{"formula": "Mg2CdPb", "sg": "#25", "case": "-3% biaxial strain in the (100) plane", "xc": "DFT-PBE", "maximum first-shell Cd–neighbour separation r_max [Å]": 3.586, "strain perpendicular to the (100) plane [%]": 6.366}
{"formula": "rutile titanium dioxide", "case": "+2.4% uniaxial strain along [001], other dimensions held", "xc": "DFT-PBE", "average nearest-neighbour interatomic distance [Å]": 1.984, "minimum first-shell coordination distance d_min of O [Å]": 1.984, "maximum first-shell O–neighbour separation r_max [Å]": 2.010}
{"formula": "LaSnAlTiO6", "sg": "#216", "xc": "SevenNet-0 (machine-learned potential)", "heat of formation [eV/atom]": -2.8}
{"formula": "LuZnAlC2", "sg": "#115", "xc": "DFT-PBE", "D_calc [g cm⁻³]": 6.799, "average nearest-neighbour interatomic distance [Å]": 2.198, "length of lattice vector a [Å]": 3.590, "lattice constant c [Å]": 5.521, "mean distance between the zinc site and the 4 closest atoms [Å]": 2.151}
{"formula": "AlYO3", "sg": "#156", "xc": "GW (G₀W₀@PBE)", "computed band gap [eV]": 4.1}
{"formula": "Li3Pb", "sg": "#225", "case": "on the lattice of Li3Au", "xc": "DFT-PBEsol", "remark": "doubtful", "average nearest-neighbour interatomic distance [Å]": 2.689, "mean distance between the lead site and the 8 closest atoms [Å]": 2.689}
{"formula": "In4Ga3P6As", "sg": "#8", "case": "+3.38% shear strain between [010] and [100]", "xc": "DFT-r2SCAN", "E_strain [meV per atom]": 4.355, "τ [GPa]": 1.745}
{"formula": "K3P", "sg": "P63/mmc", "case": "+5.4% shear strain between [1-100] and [0001]", "xc": "PET-MAD-S 1.6 (machine-learned potential)", "E_strain [meV per atom]": 2.253, "τ [GPa]": 0.335}
{"formula": "Zr3GeO8", "sg": "Amm2", "xc": "DFT (LDA)", "volume per atom [Å^3/atom]": 11, "observed": "Zr3GeO8 (I-42m): volume = 10.91 Å³/atom (diffraction)"}
{"formula": "Hg3SeTe2", "sg": "#20", "xc": "DFT (LDA)", "remark": "doubtful: it includes the strain energy of another functional's geometry", "heat of formation [eV/atom]": -0.2}
{"formula": "ordered Ge0.375Si0.625", "sg": "#8", "case": "+3% biaxial strain in the (100) plane", "xc": "DFT-PBEsol", "volume per atom [Å^3/atom]": 23}
{"formula": "VCr", "sg": "#221", "xc": "DFT (LDA)", "density of states N(E) averaged over approximately EF ± 0.2 eV [states/eV per atom]": 0.813, "mean Fermi speed [10⁵ m/s]": 5.158}
{"formula": "ordered Mg0.5Zn0.5O", "sg": "#31", "xc": "SevenNet-l3i5 (machine-learned potential)", "heat of formation [eV/atom]": -2.0}
{"formula": "ordered Rb0.5K0.5Re2As2", "sg": "#12", "case": "+1.5% biaxial strain in the (010) plane", "xc": "DFT (LDA)", "maximum first-shell Re–neighbour separation r_max [Å]": 2.823}
{"formula": "Ga2SeS", "case": "sheet", "xc": "DFT (LDA)", "remark": "doubtful", "valence band maximum below the vacuum level [eV]": 6.2}
{"formula": "Ge3Si3N8", "sg": "P-6", "case": "+1.6% biaxial strain in the (0001) plane", "xc": "DFT-PBEsol", "E_strain [meV per atom]": 8.239, "average in-plane stress (σxx + σyy)/2 (tensile > 0) [GPa]": 7.308}
{"formula": "ordered Ta0.5Nb0.5Sb", "sg": "#44", "xc": "PET-MAD-S 1.6 (machine-learned potential)", "heat of formation [eV/atom]": -0.1}
{"formula": "TaOS", "sg": "#65", "xc": "MACE-MPA-0 (machine-learned potential)", "incompressibility [GPa]": 165}
{"formula": "lutetium niobate", "sg": "#65", "xc": "DFT-PBEsol", "volume per atom [Å^3/atom]": 13}
{"formula": "HfTiZr2O8", "sg": "I-42m", "xc": "DFT-PBE", "volume per atom [Å^3/atom]": 11}
{"formula": "Na6AsPO8", "sg": "#195", "case": "at 5 GPa", "xc": "mBJ", "computed min. direct gap [eV]": 7.354}
{"formula": "K2NaAlAs2", "sg": "#72", "xc": "DFT-r2SCAN", "heat of formation [eV/atom]": -0.7}
{"formula": "TiMoN2", "sg": "#164", "xc": "RPBE", "heat of formation [eV/atom]": -1.0}
{"formula": "InGaO3 II", "case": "+3% uniaxial strain along [0001]", "xc": "DFT-PBE", "computed min. direct gap [eV]": 1.730, "observed": "unstrained InGaO3 (β-Ga2O3 type, C2/m): band gap = 3.3 eV (approximate)"}
{"formula": "Ru3Pt", "sg": "#221", "xc": "PET-OMAD-S (machine-learned potential)", "volume per atom [Å^3/atom]": 14}
{"formula": "MnFeNi6", "sg": "#123", "case": "-2.25% biaxial strain in the (110) plane, other dimensions held", "xc": "PET-OMat-S (machine-learned potential)", "E_strain [meV per atom]": 15.06, "average in-plane stress (σxx + σyy)/2 (tensile > 0) [GPa]": -10.19}
{"formula": "ordered Hf0.4Zr0.6N", "sg": "#139", "xc": "DFT-PBEsol", "D_calc [g cm⁻³]": 9.998, "average nearest-neighbour interatomic distance [Å]": 2.252, "length of lattice vector a [Å]": 3.203, "lattice constant c [Å]": 22.69, "mean distance between the zirconium site and the 6 closest atoms [Å]": 2.272}
{"formula": "Cd3MgZn2O6", "sg": "#157", "case": "-0.5% uniaxial strain along [11-20]", "xc": "DFT-PBEsol", "E_strain [meV per atom]": 0.089, "axial stress under uniaxial loading (tensile positive) [GPa]": -0.374}
{"formula": "Sc2ZnO4", "sg": "#160", "xc": "MACE-MPA-0 (machine-learned potential)", "Hill-averaged shear modulus GH [GPa]": 55.48, "Young's modulus (Voigt–Reuss–Hill average) [GPa]": 147.8, "c11 [GPa]": 238.9, "c12 [GPa]": 140.1, "c13 [GPa]": 89.31, "c33 [GPa]": 216.5}
{"formula": "palladium ditelluride", "sg": "#164", "case": "-1% biaxial strain in the (0001) plane", "xc": "DFT-PBEsol", "length of lattice vector a [Å]": 3.998, "lattice constant c [Å]": 5.134, "D_calc [g cm⁻³]": 8.447, "average nearest-neighbour interatomic distance [Å]": 2.689, "minimum first-shell coordination distance d_min of Pd [Å]": 2.689, "maximum first-shell Pd–neighbour separation r_max [Å]": 2.689, "observed": "unstrained PdTe2 (CdI2 type (C6), P-3m1): a = 4.03, c = 5.12 Å; unstrained PdTe2 (CdI2 type, P-3m1): density = 8.29 g/cm³ (polycrystal)"}
{"formula": "Mo2Pt4NiSi5", "sg": "Pm", "case": "-2% uniaxial strain along [001]", "xc": "DFT-r2SCAN", "computed band gap [eV]": 0.0}
{"formula": "Cu6S4SeTe", "sg": "#156", "xc": "DFT-PBEsol", "volume per atom [Å^3/atom]": 18}